Computed values

Calculations on Ba2YInSe5 (Cmc21) (+1.5% biaxial strain in the (001) plane) with PBE0@PBE yield a calculated direct band gap of 2.621 eV. When unstrained Ba2YInSe5 (Cmc21) is measured, the band gap is 2.31 eV (powder, diffuse reflectance).